Computed values

- ZnWO3 (C2/m): PBE G_VRH 48.89 GPa, VRH Young's modulus 132.8 GPa, VRH Poisson's ratio 0.358, longitudinal sound speed in the polycrystalline material 5.116 km s⁻¹, polycrystalline transverse sound velocity 2.404 km s⁻¹, Debye temperature from elastic wave velocities 355.2 K
- diamond-cubic Si (Fd3̄m, No. 227), under 8 GPa: Tersoff (force field) G_VRH 50.95 GPa, VRH Young's modulus 135.2 GPa, C11 172.7 GPa, C12 109.5 GPa, C44 70.20 GPa [lab value: Si (Fd-3m) at ambient pressure: shear modulus = 63.7 GPa (300 K), Young's modulus = 162 GPa, C11 = 167.4 GPa (single crystal, 298 K); Si (cubic, Fd-3m) at ambient pressure: C12 = 64 GPa (single crystal, 298 K, adiabatic); Si (diamond, Fd-3m) at ambient pressure: C44 = 79.6 GPa (single crystal, pure)]
- ordered AlSe₀.₈₇₅S₀.₁₂₅ (Pm, No. 6): PET-OMAD-S+D3(BJ) (machine-learned potential) G_VRH 20.95 GPa, VRH Young's modulus 52.96 GPa, VRH Poisson's ratio 0.264
- InGaAlN3 (Cc): SevenNet-0+D3(BJ) (machine-learned potential) G_VRH 82.93 GPa, VRH Young's modulus 215.0 GPa, VRH Poisson's ratio 0.296, empirically predicted hardness H_V 12.52 GPa, longitudinal sound speed in the polycrystalline material 7.088 km s⁻¹, polycrystalline transverse sound velocity 3.815 km s⁻¹
- Ti (Fm-3m): GFN1-xTB (tight binding) G_VRH 60.69 GPa, VRH Young's modulus 160.7 GPa, structural energy difference ΔE relative to the hcp phase -11.40 meV/atom, VRH Poisson's ratio 0.324, longitudinal sound speed in the polycrystalline material 7.332 km s⁻¹, polycrystalline transverse sound velocity 3.745 km s⁻¹ [lab value: Ti (P63/mmc): shear modulus = 44.8 GPa (99.0% Ti), Young's modulus = 120 GPa (polycrystal, 99.4 wt.% purity), longitudinal speed of sound = 5.99 km/s (298 K), transverse speed of sound = 3.2 km/s (293 K); Ti (hcp, P63/mmc): Poisson's ratio = 0.34]
- CN₂VZr₂ (P3m1, No. 156): PET-OMat-S (machine-learned potential) G_VRH 146.1 GPa, VRH Young's modulus 364.7 GPa, C11 428.9 GPa, C12 146.6 GPa, C13 150.5 GPa, C33 416.1 GPa
- Mo6AgPt (Pm-3): PET-OMAD-S (machine-learned potential) G_VRH 90.60 GPa, VRH Young's modulus 242.9 GPa, C11 448.3 GPa, C12 156.9 GPa, C44 65.27 GPa
- Sc₄C₃ (scandium carbide) (R3̄m, No. 166): LDA G_VRH 41.74 GPa, VRH Young's modulus 113.1 GPa, C11 182.1 GPa, C12 112.6 GPa, C13 96.63 GPa, C33 192.0 GPa
- AsBrMg₂ (R3m, No. 160): PET-OMat-S+D3(BJ) (machine-learned potential) G_VRH 9.99 GPa, VRH Young's modulus 26.89 GPa, C11 61.84 GPa, C12 38.33 GPa, C13 13.47 GPa, C33 32.97 GPa
- In2CS (P3m1): LDA (remark: doubtful) G_VRH 31.98 GPa, VRH Young's modulus 84.35 GPa, C11 140.2 GPa, C12 63.65 GPa, C13 35.33 GPa, C33 150.6 GPa
- cubic O₃SrZr: PET-MAD-S 1.6+D3(BJ) (machine-learned potential) G_VRH 95.78 GPa, VRH Young's modulus 239.9 GPa, C11 341.7 GPa, C12 71.50 GPa, C44 75.87 GPa, VRH Poisson's ratio 0.253 [lab value: O3SrZr (Pnma): Poisson's ratio = 0.25; O3SrZr (perovskite, Pnma): Young's modulus = 169.5 GPa (ceramic, pressureless sintered, nanoindentation)]
- ZnSnO₃ (zinc tin oxide) (R3̄, No. 148), in the ZnGeO₃ lattice: rigid-ion Morse (force field) G_VRH 108.5 GPa, VRH Young's modulus 292.8 GPa, C11 477.6 GPa, C12 280.7 GPa, C13 244.2 GPa, C33 439.6 GPa
- 1T-Se₂Sn: rVV10 G_VRH 16.48 GPa, VRH Young's modulus 42.68 GPa, C11 91.42 GPa, C12 28.13 GPa, C13 21.42 GPa, C33 32.10 GPa
- ordered AlP₀.₂₅As₀.₇₅ (Cm, No. 8): GFN1-xTB (tight binding) G_VRH 30.37 GPa, VRH Young's modulus 79.28 GPa, VRH Poisson's ratio 0.305, empirically predicted hardness H_V 4.586 GPa, longitudinal sound speed in the polycrystalline material 5.558 km s⁻¹, polycrystalline transverse sound velocity 2.944 km s⁻¹
- Ba₂LaTaS₆ (barium lanthanum tantalum sulfide) (Fm3̄m, No. 225), under 4 GPa: PBEsol G_VRH 19.75 GPa, VRH Young's modulus 55.01 GPa, C11 182.8 GPa, C12 36.53 GPa, C44 4.66 GPa
- intermetallic W₃Re (P4/mmm, No. 123): PET-OMat-S (machine-learned potential) G_VRH 136.7 GPa, VRH Young's modulus 356.4 GPa, C11 489.1 GPa, C12 195.1 GPa, C13 222.0 GPa, C33 465.2 GPa
- LiBaGaF₆ (lithium barium gallium fluoride) (P312, No. 149): PET-MAD-S 1.6 (machine-learned potential) G_VRH 22.19 GPa, VRH Young's modulus 58.58 GPa, C11 82.93 GPa, C12 36.21 GPa, C13 39.94 GPa, C33 90.23 GPa
- ordered AlP₀.₆As₀.₄ (R3m, No. 160): PET-OMat-S (machine-learned potential) G_VRH 43.60 GPa, VRH Young's modulus 109.7 GPa, C11 141.5 GPa, C12 46.48 GPa, C13 37.82 GPa, C33 151.1 GPa
- rocksalt MgSe: PET-MAD-S 1.6 (machine-learned potential) G_VRH 46.78 GPa, VRH Young's modulus 113.5 GPa, relative energy vs. the wurtzite polymorph 4.98 meV/atom, VRH Poisson's ratio 0.213, longitudinal sound speed in the polycrystalline material 5.543 km s⁻¹, polycrystalline transverse sound velocity 3.346 km s⁻¹
- YP (yttrium phosphide) (Fm3̄m, No. 225): PET-MAD-S 1.6 (machine-learned potential) G_VRH 59.78 GPa, VRH Young's modulus 143.9 GPa, C11 201.6 GPa, C12 20.76 GPa, C44 45.05 GPa, VRH Poisson's ratio 0.204
- LiFeMn₂O₆ (lithium iron manganese oxide) (R3, No. 146): SevenNet-l3i5 (machine-learned potential) G_VRH 65.64 GPa, VRH Young's modulus 168.6 GPa, C11 236.7 GPa, C12 95.25 GPa, C13 72.27 GPa, C33 222.5 GPa
- CdHg4Te5 (Imm2): SevenNet-l3i5 (machine-learned potential) G_VRH 12.06 GPa, VRH Young's modulus 32.31 GPa, VRH Poisson's ratio 0.340, longitudinal sound speed in the polycrystalline material 2.666 km s⁻¹, polycrystalline transverse sound velocity 1.312 km s⁻¹, Debye temperature from elastic wave velocities 131.9 K [lab value: Hg0.8Cd0.2Te (alloy, F-43m): Young's modulus = 48.1 GPa (single crystal, (111) face, Bridgman-grown)]
- α-MgCl2 (R-3m): LDA G_VRH 13.87 GPa, VRH Young's modulus 35.14 GPa, C11 77.01 GPa, C12 20.17 GPa, C13 9.68 GPa
- VNiSi (vanadium nickel silicide) (F4̄3m, No. 216): MACE-MPA-0 (machine-learned potential) G_VRH 61.03 GPa, VRH Young's modulus 163.3 GPa, C11 228.8 GPa, C12 136.9 GPa, C44 73.82 GPa, VRH Poisson's ratio 0.338
- intermetallic CoNiCu (P3m1, No. 156): EAM (force field) G_VRH 70.34 GPa, VRH Young's modulus 183.2 GPa, C11 276.1 GPa, C12 108.7 GPa, C13 82.82 GPa, C33 291.3 GPa
- cubic BP: PBE G_VRH 161.7 GPa, VRH Young's modulus 364.3 GPa, C11 339.6 GPa, C12 73.89 GPa, C44 184.4 GPa [lab value: shear modulus = 136 GPa, Young's modulus = 324 GPa, C11 = 315 GPa (cubic, single crystal, 298 K), C12 = 100 GPa (zincblende, 298 K, Brillouin scattering), C44 = 160 GPa (293 K)]
- MgZnSnO₄ (magnesium zinc tin oxide) (Imma, No. 74): SevenNet-l3i5 (machine-learned potential) G_VRH 51.74 GPa, VRH Young's modulus 138.1 GPa
- Hf5SiN8 (R-3m): PET-MAD-S 1.6 (machine-learned potential) G_VRH 94.22 GPa, VRH Young's modulus 246.8 GPa, C11 399.4 GPa, C12 153.5 GPa, C13 127.3 GPa, C33 338.6 GPa
- anatase (O₂Ti): PBEsol G_VRH 57.65 GPa, VRH Young's modulus 157.2 GPa, C11 359.7 GPa, C12 154.3 GPa, C13 149.5 GPa [lab value: O2Ti (phase not stated): shear modulus = 113.54 GPa (single crystal, 298 K); O2Ti (tetragonal): Young's modulus = 283 GPa]
- AgInCl₄ (silver indium chloride) (C2/m, No. 12): LDA G_VRH 10.66 GPa, VRH Young's modulus 27.89 GPa, VRH Poisson's ratio 0.308
- NbN (niobium nitride) (I4₁md, No. 109): MACE-MPA-0+D3(BJ) (machine-learned potential) G_VRH 179.2 GPa, VRH Young's modulus 467.6 GPa, C11 702.4 GPa, C12 265.5 GPa, C13 253.3 GPa, C33 644.3 GPa [lab value: NbN (hexagonal epsilon-NbN, P63/mmc): shear modulus = 200.5 GPa (ceramic, 300 K, ultrasonic interferometry); NbN (ε, hexagonal, P63/mmc): Young's modulus = 480 GPa]
- w-InN: revPBE+D3(BJ) G_VRH 49.57 GPa, VRH Young's modulus 131.6 GPa, C11 199.3 GPa, C12 101.3 GPa, C13 82.48 GPa, C33 211.3 GPa [lab value: C12 = 104 GPa (wurtzite, 300 K); InN (P63mc): C11 = 225 GPa (film, grazing-incidence inelastic x-ray scattering), C13 = 108 GPa (film, grazing-incidence inelastic x-ray scattering), C33 = 265 GPa (film, grazing-incidence inelastic x-ray scattering)]